Computed values

InGaAl2S6 (indium gallium aluminum sulfide) [P-3m1, No. 164] | LDA | computed electronic band gap 0.74 eV
Nb4VC2N3 [Cm, No. 8] | GGA-PBEsol | computed electronic band gap 0.00 eV
low-cristobalite AlPO4 [C2221] | PW91 | computed electronic band gap 5.92 eV; vs measured: AlPO4 (phase not stated): optical gap = 8.1 eV
YSc2AlN4 (yttrium scandium aluminum nitride) [P2, No. 3] | GGA-PBE | computed electronic band gap 0.66 eV
SnSiS2Se2, sheet | HSE06 | computed electronic band gap 0.84 eV
HfWO5 (hafnium tungsten oxide) [Pm, No. 6], +1.5% (100) biaxial strain, out-of-plane dimension fixed | GGA-PBEsol | computed electronic band gap 0.28 eV
kesterite Cu2ZnSnS4, uniaxially strained by -1.5% along [001] | GGA-PBEsol (remark: doubtful: the gap is so narrow that the bands may be crossed or inverted) | computed electronic band gap 0.12 eV
Sn3PbO4 (tin lead oxide), sheet | rSCAN | computed electronic band gap 3.05 eV
Sn2PtTe3S2Se [P3m1, No. 156] | r2SCAN+rVV10 | computed electronic band gap 0.00 eV
Ga3AlPAs3 [Cm] | HSE06@PBE | computed electronic band gap 1.41 eV
Hf3TiB4 (hafnium titanium boride) [Cmmm, No. 65], at 9 GPa | r²SCAN | computed electronic band gap 0.00 eV
Al2PAs [Pm, No. 6] | GW (G₀W₀@PBEsol) | computed electronic band gap 1.90 eV
BaSrZrTiO6 [F-43m, No. 216], biaxially strained by +1% in the (001) plane | r²SCAN | computed electronic band gap 2.78 eV
NaSnP (sodium tin phosphide) [P63mc, No. 186] | r²SCAN | computed electronic band gap 0.89 eV; vs measured: optical gap = 0.95 eV (from a Tauc plot for an indirect gap, at an unstated temperature, by diffuse reflectance)
WMoS4 (tungsten molybdenum sulfide), sheet, uniaxial strain εxx = -2%, x ∥ shortest lattice vector | AM05 | computed electronic band gap 1.85 eV
Sr2Y2CP2 [P-6m2, No. 187] | GGA-PBE | computed electronic band gap 0.00 eV
MgHgBr4 [P-4m2], on the lattice of MgHgCl4 | GW (G₀W₀@LDA) | computed electronic band gap 3.11 eV
W4Mo3 intermetallic [C2/m, No. 12], uniaxial ε_[001] = +1.5%, ε⊥ = 0 | GGA-PBEsol | computed electronic band gap 0.00 eV
Ti3PtSi4 [Pm], +0.8% biaxial strain in the (001) plane | LDA | computed electronic band gap 0.00 eV
Y3Sc2InP6 (yttrium scandium indium phosphide) [P3m1, No. 156] | HSE06 | computed electronic band gap 0.00 eV
In2B4N3P3 [Amm2, No. 38], at 4 GPa | LDA (remark: doubtful: the gap is so narrow that the bands may be crossed or inverted) | computed electronic band gap 0.09 eV
LiAgGa2S4 [I-42m], +2.4% biaxial strain in the (001) plane | HSE06@PBE | computed electronic band gap 2.40 eV
LiGaSe2 [Cm] | GGA-PBE | computed electronic band gap 0.00 eV; vs measured: LiGaSe2 (Pna21): band gap = 3.3 eV (powder, diffuse reflectance)
B4 ZnO | GLLB-SC | computed electronic band gap 2.33 eV; vs measured: band gap = 3.2 eV (wurtzite)